Computed values

Within DFT (LDA), a neutral Al-on-In antisite defect in Al3InAsSb3 in Amm2, no. 38 (pure-element reservoirs, 32-atom supercell) (remark: doubtful: it includes the strain energy of another functional's geometry) is found to have an E_f of -0.12 eV.

CaPd3Al2 in P6/mmm was studied in SevenNet-0 (machine-learned potential), where its Voigt–Reuss–Hill shear modulus equals 37.70 GPa, its E_VRH equals 101.0 GPa, its elastic stiffness coefficient c11 equals 142.8 GPa, its elastic stiffness coefficient c12 equals 72.71 GPa, its elastic stiffness coefficient c13 equals 83.85 GPa and its elastic stiffness coefficient c33 equals 184.3 GPa.

WTaB in P4/mbm, no. 127 was studied in DFT (PBEsol), where its theoretical E_gap equals 0.00 eV.

LaBa3O4 in C2/m, no. 12 was studied in hybrid DFT (HSE06), where its average DOS within approximately ±0.2 eV of the Fermi level equals 0.209 states/eV per atom.

The (001) surface of HfAs in Cmcm (4.4 Å film) was studied in HISS (remark: doubtful), where its theoretical E_gap equals 0.40 eV.

Within DFT (PBEsol), the (001) surface of TaV2Si6 in C222 (6.4 Å film) is found to have a surface energy per unit area of 2.44 J m⁻².

Within rev-vdW-DF2, ZnPt4SrSb in P-1, no. 2 is found to have an average DOS within approximately ±0.4 eV of the Fermi level of 0.327 states/eV per atom.

The (010) surface of ZnCdSeTe in Cc, no. 9 (thickness t = 4.3 Å) was studied in DFT (r2SCAN), where its valence band maximum below the vacuum level equals 5.86 eV.

A substitutional Ag impurity at the Pd site (next to 4 Al and 8 Pd) in AlPd6Ta in P4/mmm, no. 123 (1 out of 24) was studied in HISS, where its average DOS within approximately ±0.4 eV of the Fermi level equals 0.250 states/eV per atom.

A neutral N monovacancy in GaBNP in Pmc21, no. 26 (pure-element reservoirs, 32-atom supercell) was studied in r2SCAN+D3(BJ) (remark: doubtful: it includes the strain energy of another functional's geometry), where its E_f equals 2.85 eV.

Within PET-MAD-S 1.6+D3(BJ) (machine-learned potential), CaBaLi2P2 in P-3m1, no. 164 is found to have an elastic stiffness coefficient c44 of 38.43 GPa, a Poisson's ratio ν_H in the Hill approximation of 0.215, a longitudinal sound velocity v_l (polycrystalline) of 5.350 km s⁻¹, an isotropic aggregate V_S of 3.224 km s⁻¹ and a Debye temperature from elastic constants of 381.4 K.

Within hybrid DFT (HSE06), a substitutional Cd impurity at the In site (site 8 of 8) in In8PAs6Sb in Cm, no. 8 (1 out of 16) is found to have a theoretical largest spacing between adjacent energy levels near the Fermi level of 0.203 eV and a theoretical gap between the highest occupied and lowest unoccupied levels of 0.000 eV.

A neutral Ta-on-Zr antisite defect (site 3 of 3) in WTaZr3C5 in Cm, no. 8 (30 atoms per supercell) was studied in DFT (r2SCAN), where its mean outward relaxation of the nearest neighbours around the defect equals -0.061 Å and its maximum change in position of a host atom equals 0.069 Å.

Within r2SCAN+D3(BJ), V2Se3SH2 in Pm, no. 6 is found to have a theoretical E_gap of 0.93 eV.

Within DFT (PBEsol), a neutral Sc vacancy (next to 4 Pt, 5 Sc and 3 Sn) in Sc2PtSn in P21/m (32-atom cell) is found to have an average DOS within approximately ±0.4 eV of the Fermi level of 0.457 states/eV per atom.

Within r2SCAN+D3(BJ), the (110) surface of Ti4CO in I41md, no. 109 (thickness t = 4.9 Å) is found to have an E_vac − E_F of 3.33 eV.

Within DFT (r2SCAN), Zn4Ca5Ge in P4/mmm, no. 123 is found to have an average DOS within approximately ±0.2 eV of the Fermi level of 0.598 states/eV per atom.

Within PET-OMAD-S (machine-learned potential), Nb2Te3 in P21/m is found to have a Voigt–Reuss–Hill shear modulus of 35.92 GPa, an E_VRH of 91.58 GPa, a Poisson's ratio ν_H in the Hill approximation of 0.275, a longitudinal sound velocity v_l (polycrystalline) of 3.818 km s⁻¹, an isotropic aggregate V_S of 2.127 km s⁻¹ and a Debye temperature from elastic constants of 245.2 K.

A neutral P-on-Fe antisite defect in Fe4EuP12 in Im-3, no. 204 (34 atoms per supercell) was studied in HISS, where its cell spin magnetic moment equals 13.25 μ_B and its largest single-site spin moment (m_max) equals 6.890 μ_B.

A substitutional Au impurity at the Ge site in α-germanium(II) telluride (1 out of 16) was studied in MACE-MPA-0 (machine-learned potential), where its energy of substitution equals 0.31 eV.

A substitutional H impurity at the O site (3-fold site) in ZnWO4 (zinc tungsten oxide) in P2/c, no. 13 (1 out of 16) was studied in HISS, where its theoretical largest spacing between adjacent energy levels near the Fermi level equals 2.851 eV, its theoretical gap between the highest occupied and lowest unoccupied levels equals 2.265 eV, its cell spin magnetic moment equals 1 μ_B and its largest single-site spin moment (m_max) equals 0.431 μ_B.

The (11-20) surface of ordered Cd0.5Zn0.5Se in R3m, no. 160 (thickness t = 10.3 Å) was studied in hybrid DFT (HSE06), where its theoretical E_gap equals 2.38 eV. As measured, bulk Cd0.5Zn0.5Se (alloy, F-43m) has a band gap of 2.1 eV (experimental value quoted from Adachi's 2009 compilation).

Within r2SCAN+D3(BJ)-ATM, Se substituting for S (site 3 of 4) in Rb2AgAsS4 in P-1 (1 in 16) is found to have a theoretical largest spacing between adjacent energy levels near the Fermi level of 1.850 eV and a theoretical gap between the highest occupied and lowest unoccupied levels of 1.850 eV.

The (110) surface of ordered MgIn0.8Al0.2 in P4/mmm, no. 123 (thickness t = 6.8 Å) was studied in DFT (PBEsol), where its average DOS within approximately ±0.2 eV of the Fermi level equals 0.492 states/eV per atom.